First-principles data

We ran PBEsol+DMFT on the (11-20) surface of Y2Ni2Se [R-3m] (7.8 Å film) and found that its theoretical electronic band gap is 0.00 eV.
When the (10-10) facet of MgZn<sub>2</sub>O<sub>3</sub> [P-3m1] (10.4 Å film) is calculated with r2SCAN+D3(BJ)-ATM, the theoretical electronic band gap is 0.24 eV. Experiment gives MgZn2O3 (alloy, P63mc) a band gap of 3.99 eV (film, optical transmission).